Task: estimate the HSE06 result for Ag2MgGeS2Se2 (Fmm2).
Answer: cell volume per atom 24 Å³ per atom

Q: What does r2SCAN+rVV10 give for ordered Hf1.5Ti0.5CSi (P3m1)?
A: The cell volume per atom is 15 Å³ per atom.

Q: What does r2SCAN+rVV10 give for BeC2 (P42/mnm)?
A: The cell volume per atom is 10 Å³ per atom.

Task: estimate the LDA result for AuPd7 (Fm-3m).
Answer: cell volume per atom 15 Å³ per atom

When unstrained In (I4/mmm) is measured, the volume is 25.49 Å³/atom (diffraction).
Q: What does rev-vdW-DF2 give for In (I4/mmm) (+1.5% biaxial strain in the (100) plane)?
A: The cell volume per atom is 27 Å³ per atom.

Task: estimate the r2SCAN result for CuPtScMg (F-43m).
Answer: cell volume per atom 16 Å³ per atom

Q: What does PBEsol give for Al3Ti6C2N (Cm) ((010)-plane biaxial strain: -1.2%)?
A: The cell volume per atom is 13 Å³ per atom.

Task: estimate the r2SCAN result for CsNO2 (Imm2).
Answer: cell volume per atom 26 Å³ per atom

In the lab, CuKO (I4/mmm) shows a volume of 19.82 Å³/atom (diffraction).
Q: What does PET-OMAD-S (machine-learned potential) give for CuKO (I4/mmm)?
A: The cell volume per atom is 19 Å³ per atom.

Task: estimate the SCAN+rVV10 result for ordered In0.75Al0.25As (Pmm2).
Answer: cell volume per atom 27 Å³ per atom

Task: estimate the PET-MAD-S 1.6 (machine-learned potential) result for Pb3Sn2Si3 (Cmm2) ((001)-plane biaxial strain: +0.5%).
Answer: cell volume per atom 31 Å³ per atom

Task: estimate the r2SCAN result for Ga2BN2P (Imm2).
Answer: cell volume per atom 12 Å³ per atom

Q: What does r2SCAN give for Ir2FeNi (I-4m2)?
A: The cell volume per atom is 13 Å³ per atom.

Task: estimate the r2SCAN+rVV10 result for In3MgBa (I4mm).
Answer: cell volume per atom 29 Å³ per atom

Task: estimate the HSE06 result for NbTiP2 (R3m).
Answer: cell volume per atom 15 Å³ per atom

In the lab, unstrained Y2O3 (Ia-3) shows a volume of 14.89 Å³/atom (diffraction).
Q: What does HSE06 give for monoclinic Y2O3 (+0.75% strain applied along the [100] axis)?
A: The cell volume per atom is 14 Å³ per atom.

Q: What does rVV10 give for In3GaTe2SeS (Cm)?
A: The cell volume per atom is 32 Å³ per atom.

Task: estimate the r2SCAN result for wurtzite MgSe (P63mc) ((11-20)-plane biaxial strain: -0.75%).
Answer: cell volume per atom 26 Å³ per atom

Q: What does r2SCAN give for Ba2Sr2P2O (I4/mmm)?
A: The cell volume per atom is 29 Å³ per atom.

Task: estimate the MACE-MPA-0+D3(BJ) (machine-learned potential) result for Ga3P2As (P3m1) ((0001)-plane biaxial strain: -1.5%).
Answer: cell volume per atom 21 Å³ per atom

Task: estimate the vdW-DF3-opt2 result for BaNaSb (P4/nmm).
Answer: cell volume per atom 35 Å³ per atom

Q: What does r2SCAN+rVV10 give for CoTeI (Pmmn) (at 1 GPa)?
A: The cell volume per atom is 25 Å³ per atom.

Q: What does SevenNet-0 (machine-learned potential) give for ZnMg3Cd2Te6 (P1)?
A: The cell volume per atom is 34 Å³ per atom.

Q: What does HSE06 give for Ti3Si4C7 (R3m) ((10-10)-plane biaxial strain: -1%)?
A: The cell volume per atom is 11 Å³ per atom.

Task: estimate the LDA result for ordered TiTa0.5Nb0.5Ge2As2 (I4mm).
Answer: cell volume per atom 16 Å³ per atom

Task: estimate the PET-OMAD-S (machine-learned potential) result for Rb2Li2SeTe (P4mm).
Answer: cell volume per atom 29 Å³ per atom

Task: estimate the HSE06 result for La2ScGe2 (Immm).
Answer: cell volume per atom 26 Å³ per atom

Task: estimate the r2SCAN+D3(BJ)-ATM result for Ti3NbGe2 (I4mm).
Answer: cell volume per atom 16 Å³ per atom

Q: What does HSE12 give for V8Au (I4/mmm) (-2% biaxial strain in the (001) plane)?
A: The cell volume per atom is 13 Å³ per atom.

Q: What does PBEsol give for MgZn2CdTe2Se2 (Pm)?
A: The cell volume per atom is 28 Å³ per atom.

Q: What does HSE06 give for Ga2SbTe4 (I4/m)?
A: The cell volume per atom is 32 Å³ per atom.

Q: What does r2SCAN give for Mg2LiAlSe4 (Cm)?
A: The cell volume per atom is 25 Å³ per atom.